Calculated properties

Calculations on wurtzite MgTe with r2SCAN+rVV10 yield an average volume per atom of 33 Å^3/atom. Experimentally, it has a volume of 32.42 Å³/atom (diffraction).